DFT results

We ran DD-RSH-CAM+SOC on cadmium-site zinc (site 7 of 8) in ordered CdS0.125Se0.875 in P3m1 (1 of 24 replaced) and found that its theoretical widest gap near the Fermi level is 1.859 eV and its theoretical gap between filled and empty levels is 1.859 eV. We ran PBEsol on indium-site lead (site 1 of 2) in In2CuSe3Cl in P1 (1 of 10 replaced) and found that its theoretical widest gap near the Fermi level is 0.514 eV and its theoretical gap between filled and empty levels is 0.000 eV. We ran HISS on Co2As2O7 in P1 (remark: not the ground state) and found that its theoretical widest gap near the Fermi level is 4.375 eV, its theoretical gap between filled and empty levels is 4.375 eV and its largest spin moment on one atom is 2.699 μB. When PbMgSe2 in C2/m is calculated with HSE06, the theoretical widest gap near the Fermi level is 1.220 eV and the theoretical gap between filled and empty levels is 1.220 eV. We ran PBEsol on a neutral silicon vacancy defect in a sheet of YSiTe3 (cell size N_atoms = 40) and found that its theoretical widest gap near the Fermi level is 0.434 eV and its theoretical gap between filled and empty levels is 0.000 eV. We ran LAK on TiHfGe2O8 in Pmmm and found that its theoretical widest gap near the Fermi level is 2.007 eV and its theoretical gap between filled and empty levels is 2.007 eV. Experimentally, undoped WSe2 (P63/mmc) has a band gap of 1.2 eV (indirect). We ran HSE06 on tungsten-site platinum in 2H-WSe2 in P63/mmc (1 of 8 replaced) and found that its theoretical widest gap near the Fermi level is 0.703 eV and its theoretical gap between filled and empty levels is 0.703 eV. We ran r2SCAN on strontium-site silver in scheelite-type MoSrO4 in I41/a (1 of 4 replaced) and found that its theoretical widest gap near the Fermi level is 3.153 eV and its theoretical gap between filled and empty levels is 0.385 eV. We ran HSE06 on a neutral lithium interstitial in MgSr2S3 in P-3m1 (cell size N_atoms = 24) and found that its theoretical widest gap near the Fermi level is 3.422 eV and its theoretical gap between filled and empty levels is 0.000 eV. We ran HSE06 on neutral antisite gallium on the phosphorus sublattice in AlGa3PAs3 in Pmm2 (cell size N_atoms = 32) and found that its theoretical widest gap near the Fermi level is 0.894 eV, its theoretical gap between filled and empty levels is 0.000 eV, its net spin moment of the cell is 0.000 μB and its largest spin moment on one atom is 0.000 μB. When Cd3Zn5S2Te6 in Cm is calculated with evGW@r²SCAN, the theoretical widest gap near the Fermi level is 1.422 eV and the theoretical gap between filled and empty levels is 1.422 eV. When a neutral lithium interstitial in Al3In2As4Sb in I-4m2 (cell size N_atoms = 30) is calculated with HSE06, the theoretical widest gap near the Fermi level is 1.306 eV and the theoretical gap between filled and empty levels is 0.000 eV. We ran LDA on indium-site bismuth in wolframite-type VInO4 in P2/c (1 of 4 replaced) and found that its theoretical widest gap near the Fermi level is 1.317 eV and its theoretical gap between filled and empty levels is 1.317 eV. We ran HSE06 on Sn2Ge3Si7 in Cm and found that its theoretical widest gap near the Fermi level is 0.774 eV and its theoretical gap between filled and empty levels is 0.774 eV. As measured, MoO3 (Pnma) has a band gap of 2.9 eV. We ran SCAN0 on alpha-MoO3 in Pnma and found that its theoretical widest gap near the Fermi level is 4.256 eV and its theoretical gap between filled and empty levels is 4.256 eV. When phosphorus-site germanium (site 1 of 6) in Ga3In4P6As in R3m (1 of 18 replaced) is calculated with PBEsol (remark: doubtful), the theoretical widest gap near the Fermi level is 0.219 eV. We ran HSE06 on lithium-site lead in Al2CuLiSe4 in I-4 (1 of 8 replaced) and found that its theoretical widest gap near the Fermi level is 2.651 eV and its theoretical gap between filled and empty levels is 0.000 eV. When a neutral tellurium vacancy defect (site 2 of 7) in ordered ZnSe0.125Te0.875 in P3m1 (cell size N_atoms = 48) is calculated with PBEsol, the theoretical widest gap near the Fermi level is 0.612 eV and the theoretical gap between filled and empty levels is 0.612 eV. Measurements on Ga2O3 (R-3c) find a band gap of 5.1 eV (α, corundum). When α-Ga2O3 is calculated with HSEsol, the theoretical widest gap near the Fermi level is 4.549 eV and the theoretical gap between filled and empty levels is 4.549 eV. When silicon-site titanium in thortveitite (Sc2Si2O7) (1 of 8 replaced) is calculated with DD-r²SCANH, the theoretical widest gap near the Fermi level is 7.777 eV and the theoretical gap between filled and empty levels is 7.777 eV. Measurements on undoped CuLaOTe (P4/nmm) find a band gap of 2.31 eV (293 K, optical absorption edge). We ran DD-RSH-CAM on a neutral tellurium vacancy defect in CuLaOTe in P4/nmm (cell size N_atoms = 32) and found that its theoretical widest gap near the Fermi level is 1.844 eV and its theoretical gap between filled and empty levels is 1.844 eV. We ran r2SCAN on gallium-site cadmium (next to 2 As and 2 P) in Al4Ga3PAs6 in Cm (1 of 6 replaced) and found that its theoretical widest gap near the Fermi level is 1.714 eV and its theoretical gap between filled and empty levels is 0.000 eV. Experimentally, AlGaCu2Te4 (alloy, I-42d) has a band gap of 1.65 eV (film, optical absorption). We ran PBEsol on AlGaCu2Te4 in I-4 and found that its theoretical widest gap near the Fermi level is 0.651 eV and its theoretical gap between filled and empty levels is 0.651 eV. We ran OFR2 on gold-site zinc (6-fold site) in ordered AuBr0.5I0.5 in Cmme (1 of 16 replaced) and found that its theoretical widest gap near the Fermi level is 0.794 eV and its theoretical gap between filled and empty levels is 0.000 eV.